C11H5N3O4 (P-1): calculated and measured properties

Volume. Calculations give 10.74 Å³/atom with r2SCAN+rVV10. Measurements give 11.46 Å³/atom (295 K, diffraction).